Crystal; Space group; Case; Method; Remark; Result; lab value
HgO; P3₂21; (0001) biaxial strain, ε = -0.75%; HSE06@PBE; -; theoretical minimum direct band gap 2.324 eV; -
HfMo₂N₃; P3̄m1; -; r²SCAN; -; V/N 10.6 Å3/atom; -
Co4BC; I422; -; PET-OMat-S (machine-learned potential); -; ΔHf 0.08 eV per atom; -
ordered GaSb₀.₈As₀.₂; R3m; -; PET-OMat-S (machine-learned potential); -; "C44 25.98 GPa; Poisson's ratio (Voigt–Reuss–Hill average) 0.238; theoretical Vickers hardness (Hv, empirical model) 4.436 GPa; aggregate compressional wave velocity VP 4.033 km/s; aggregate shear-wave velocity VS 2.365 km/s; Debye temperature (elastic) 254.7 K"; -
ordered Cd₀.₂Zn₀.₈S; I4̄m2; -; PET-OMAD-S (machine-learned potential); -; lowest zone-centre optic mode frequency (negative when imaginary) 51.68 cm^-1; -
3R-WS₂; -; (0001)-plane biaxial strain: -2.25%, cell clamped out of plane; GW (G₀W₀@PBE); -; theoretical minimum direct band gap 2.755 eV; unstrained WS2 (3R, R3m): smallest direct gap 2.06 eV (77 K, A exciton transition energy, exciton binding not added)
RhCo; P-6m2; -; LDA; -; total magnetic moment per atom 0.97 μ_B/atom; -
Nb₂CrB₂; P4/mbm; -; r²SCAN; -; V/N 11.4 Å3/atom; -
MgZnCl4; P-4m2; +2% uniaxial strain along [110], other dimensions held; HSE06@PBE; -; theoretical minimum direct band gap 5.580 eV; -
SiO2; I4/mmm; at 3 GPa; PBEsol; doubtful; mh* (harmonic average over directions) 2.016 mₑ; -
MgCl₂; Pnnm; -; PBEsol; -; lowest zone-centre optic mode frequency (negative when imaginary) 58.06 cm^-1; -
InSbS₃; -; two-dimensional structure; PBEsol; doubtful; IP 5.70 eV; -
MoPb₂; P6₂22; -; PBE; -; "density ρ 12.45 g/cc; mean NN distance 2.991 angstrom; unit-cell edge length a 5.562 angstrom; cell parameter along the c axis 7.622 angstrom; average distance from the Pb site to its 10 nearest neighbors 3.132 angstrom"; -
YMoSe₃; P3m1; uniaxial [112̄0] strain of +1.5%, laterally clamped; PBE+D3(BJ); -; "DOS within ~0.2 eV of EF 0.520 states/eV per atom; DOS spin polarization near EF -2.81 %; largest on-site spin moment 1.136 Bohr magnetons; E_strain 1.227 meV per atom; stress along the uniaxial loading direction (positive for tension) 0.883 GPa"; -
zinc blende GaAs; F4̄3m; -; PBE+rVV10L; -; "Poisson's ratio (Voigt–Reuss–Hill average) 0.238; theoretical Vickers hardness (Hv, empirical model) 6.109 GPa; aggregate compressional wave velocity VP 4.793 km/s; aggregate shear-wave velocity VS 2.809 km/s; Debye temperature (elastic) 324.1 K"; Poisson's ratio 0.24, Knoop hardness 7.5 GPa, longitudinal speed of sound 5.12 km/s, transverse speed of sound 3.35 km/s (300 K), Debye temperature 345 K
CoSi; Pnma; -; RPBE; -; "DOS within ~0.2 eV of EF 0.478 states/eV per atom; DOS spin polarization near EF -16.35 %; largest on-site spin moment 0.287 Bohr magnetons"; -
PbSe; -; two-dimensional structure, biaxially strained in plane by -2%; HSE06; -; electron affinity (EA) 2.81 eV; -
RuWC₂; P3m1; -; PBE; doubtful; total density of states (TDOS) at EF 0.352 states/eV per atom; -
ScTaO₄; Cmc2₁; -1.5% uniaxial deformation along [010]; SevenNet-0 (machine-learned potential); -; "E_strain 0.984 meV per atom; stress along the uniaxial loading direction (positive for tension) -1.629 GPa"; -
TiHfCN; P4/mmm; (100) biaxial strain, ε = -0.8%; WC; -; "DOS within ~0.2 eV of EF 0.305 states/eV per atom; average vF 6.517 10⁵ m/s"; -
Pb₂NbZrO₆; P4/mmm; (001) biaxial strain, ε = -1%; r²SCAN; -; V/N 13.7 Å3/atom; -
CoNiSi2P2; R3m; -; PBE; -; ΔHf -0.26 eV per atom; -
zinc-blende FeN; F-43m; +1.2% biaxial strain in the (001) plane; PBE; -; "DOS within ~0.2 eV of EF 0.677 states/eV per atom; average vF 3.514 10⁵ m/s; E_strain 2.039 meV per atom; average in-plane stress (σxx + σyy)/2 (tensile > 0) 2.893 GPa"; -
Ga₃NPAs; P3m1; -; PBE; -; ΔHf -0.16 eV per atom; -
BaAl4; I4/mmm; at 2 GPa; WC; -; DOS within ~0.2 eV of EF 0.268 states/eV per atom; -
zinc-blende ZnS; F-43m; -1% biaxial strain in the (111) plane; WC; without LO-TO splitting; maximum zone-center phonon frequency (no LO-TO splitting) 293 cm^-1; unstrained ZnS (F-43m): highest zone-centre phonon 277 cm⁻¹ (Raman scattering at room temperature)
Fe5Co4Ni; P4/mmm; -; PBEsol; -; V/N 11.0 Å3/atom; -
CuGaI₄; P2/m; at 1.5 GPa; PET-OMAD-S+D3(BJ) (machine-learned potential); -; V/N 26.4 Å3/atom; CuGaI4 (I-4) at ambient pressure: volume 35.91 Å³/atom (diffraction)
Li₈HfO₆; R3̄; +1% uniaxial deformation along [0001]; GLLB-SC; -; CBM effective mass 0.68 mₑ; -
Si3CGe2; P3m1; -; GFN1-xTB (tight binding); -; DOS within ~0.2 eV of EF 0.072 states/eV per atom; -
LiBiZr2Se6; Pmm2; -; PBEsol; -; "density ρ 5.090 g/cc; mean NN distance 2.585 angstrom; unit-cell edge length a 5.160 angstrom; b lattice parameter 10.34 angstrom; cell parameter along the c axis 5.335 angstrom; Se-site bond distance averaged over the first neighbor shell 2.709 angstrom"; -
HfZr₂TiO₈; Cmm2; -; PBEsol; -; theoretical minimum direct band gap 2.584 eV; -